First-principles data

## intermetallic NaTl in Fd-3m, +3% biaxial strain in the (110) plane, other dimensions held
DFT (PBE) results
electronic density of states near the Fermi level (within about 0.2 eV): 0.476 states/eV per atom
mean magnitude of the group velocity on the Fermi surface: 6.317 10⁵ m/s
ΔE vs. the undeformed cell: 6.318 meV per atom
⟨σ_∥⟩ (tension positive): 1.097 GPa

## HFeO2 in Pmn2_1, +2.4% biaxial strain in the (001) plane, other dimensions held
DFT (PBEsol) results
electronic density of states near the Fermi level (within about 0.2 eV): 0.497 states/eV per atom
spin polarization near the Fermi level: -98.06 %
maximum site-projected spin moment: 0.911 μ_B
ΔE vs. the undeformed cell: 10.63 meV per atom
⟨σ_∥⟩ (tension positive): 10.16 GPa
lab value: unstrained HFeO2 (α (goethite), Pnma): ordered moment 4 μB (for Fe)

## intermetallic Au3AgSn4 in R3
DFT (PBE) results
electronic density of states near the Fermi level (within about 0.2 eV): 0.457 states/eV per atom

## Zr2CN in P4/mmm, +3% biaxial strain in the (100) plane
DFT-LDA results
electronic density of states near the Fermi level (within about 0.2 eV): 0.264 states/eV per atom
mean magnitude of the group velocity on the Fermi surface: 7.734 10⁵ m/s
ΔE vs. the undeformed cell: 35.84 meV per atom
⟨σ_∥⟩ (tension positive): 15.36 GPa

## Ge3C in P-4m2
DFT (PBEsol) results
electronic density of states near the Fermi level (within about 0.2 eV): 0.110 states/eV per atom

## CuAuO2 in R-3m
DFT (PBEsol) results
electronic density of states near the Fermi level (within about 0.2 eV): 0.499 states/eV per atom
mean magnitude of the group velocity on the Fermi surface: 3.247 10⁵ m/s

## vanadium nickel silicide (VNiSi) in F-43m
DFT (PBE) results
electronic density of states near the Fermi level (within about 0.2 eV): 1.307 states/eV per atom
mean magnitude of the group velocity on the Fermi surface: 1.435 10⁵ m/s
spin polarization near the Fermi level: 79.73 %
maximum site-projected spin moment: 0.710 μ_B

## Ge2SbGaTe5 in P3m1, +1.5% biaxial strain in the (0001) plane, other dimensions held
r2SCAN+rVV10 results
electronic density of states near the Fermi level (within about 0.2 eV): 0.225 states/eV per atom

## β′-RuNb, +1% uniaxial strain along [110]
WC results
electronic density of states near the Fermi level (within about 0.2 eV): 1.161 states/eV per atom
mean magnitude of the group velocity on the Fermi surface: 4.639 10⁵ m/s

## WSnSeTe3 in P3m1
DFT (r2SCAN) results
electronic density of states near the Fermi level (within about 0.2 eV): 0.374 states/eV per atom

## Ti2ZrN2O in I4mm, +1.5% biaxial strain in the (100) plane
DFT (PBE) results
electronic density of states near the Fermi level (within about 0.2 eV): 0.526 states/eV per atom

## titanium selenide (TiSe) in P6_3/mmc, +1.2% biaxial strain in the (0001) plane
WC results
electronic density of states near the Fermi level (within about 0.2 eV): 0.639 states/eV per atom

## PdTaNbS6, sheet, +2% biaxial strain in its plane
optB86b-vdW results
electronic density of states near the Fermi level (within about 0.2 eV): 0.151 states/eV per atom

## tantalum sulfide (TaS2), atomically thin sheet, on the lattice of TaSe2
DFT (r2SCAN) results
electronic density of states near the Fermi level (within about 0.2 eV): 0.844 states/eV per atom

## η2-AlCu in C2/m, +3% uniaxial strain along [001]
DFT (r2SCAN) results
electronic density of states near the Fermi level (within about 0.2 eV): 0.199 states/eV per atom
ΔE vs. the undeformed cell: 6.174 meV per atom
σ (uniaxial, tension positive): 4.888 GPa

## B2 AuY
DFT (r2SCAN) results
electronic density of states near the Fermi level (within about 0.2 eV): 0.525 states/eV per atom
mean magnitude of the group velocity on the Fermi surface: 6.923 10⁵ m/s

## lanthanum rhodium silicide (LaRhSi3) in I4mm
PW91 results
electronic density of states near the Fermi level (within about 0.2 eV): 0.363 states/eV per atom

## double perovskite Ba2FeMoO6 in Fm-3m, +1.5% uniaxial strain along [111]
SCAN results
electronic density of states near the Fermi level (within about 0.2 eV): 0.178 states/eV per atom
spin polarization near the Fermi level: -100 %
maximum site-projected spin moment: 3.859 μ_B
lab value: Ba2FeMoO6 (Fm-3m): ordered moment 4.1 μB (for Fe, give or take 0.1, at 10 K, by neutron diffraction, on a powder)

## MnSnNP in P3m1
DFT (PBEsol) results
electronic density of states near the Fermi level (within about 0.2 eV): 0.510 states/eV per atom
mean magnitude of the group velocity on the Fermi surface: 3.079 10⁵ m/s
spin polarization near the Fermi level: -25.81 %
maximum site-projected spin moment: 1.999 μ_B

## sodium yttrium scandium sulfide (NaY2ScS4) in C2/m, +1.5% uniaxial strain along [010]
DFT (PBE) results
remark: doubtful: the average over energy may be far from the value at the Fermi level itself, and can even change the other way
electronic density of states near the Fermi level (within about 0.2 eV): 0.356 states/eV per atom

## ordered Ge0.5SiSn0.5C in Imm2, +1.5% biaxial strain in the (010) plane
DFT (PBEsol) results
electronic density of states near the Fermi level (within about 0.2 eV): 0.256 states/eV per atom
⟨σ_∥⟩ (tension positive): 3.776 GPa

## cobalt platinum nickel silicide (CoPtNi2Si4) in Pm, +1.2% biaxial strain in the (001) plane
rSCAN results
electronic density of states near the Fermi level (within about 0.2 eV): 0.271 states/eV per atom

## Ge2Ga2Te5 in P-3m1, +1.6% biaxial strain in the (0001) plane
rev-vdW-DF2 results
remark: doubtful
electronic density of states near the Fermi level (within about 0.2 eV): 0.402 states/eV per atom
ΔE vs. the undeformed cell: 3.408 meV per atom

## Pd3AgCu2Sn2 in Pm, +1.6% biaxial strain in the (001) plane
DFT-LDA results
electronic density of states near the Fermi level (within about 0.2 eV): 0.402 states/eV per atom